First-principles data

Task: estimate the DFT (r2SCAN) result for ordered Hf0.5Zr0.5Se2 (Pmmn).
Answer: volume per atom 23.9 Å³ per atom

Task: estimate the DFT (PBE) result for Ag3CdNiSe4 (P-43m) (ε_[001] = +0.5%, uniaxial).
Answer: volume per atom 25.4 Å³ per atom

Task: estimate the CHGNet 0.3.0 (machine-learned potential) result for Ga2AlN3 (P3m1).
Answer: volume per atom 11.3 Å³ per atom

Task: estimate the revPBE result for MgZn2O3 (I-4m2) (-1.2% biaxial strain in the (001) plane).
Answer: volume per atom 12.5 Å³ per atom

When unstrained CaIrO3 (Cmcm) is measured, the volume is 11.31 Å³/atom (293 K, diffraction).
Task: estimate the DFT (PBE) result for CaIrO3 (Cmcm) (+1% biaxial strain in the (001) plane).
Answer: volume per atom 11.8 Å³ per atom

Q: What does PBE+D3(BJ) give for AsSc3SeTe5 (Cm)?
A: The volume per atom is 24.3 Å³ per atom.

Q: What does DFT (PBEsol) give for CoCuAl2 (Cmme) (+1.5% isotropic strain within the (001) plane)?
A: The volume per atom is 12.5 Å³ per atom.

Task: estimate the DFT (PBE) result for AuAlCr4S8 (F-43m) (spins ferromagnetic).
Answer: volume per atom 18.3 Å³ per atom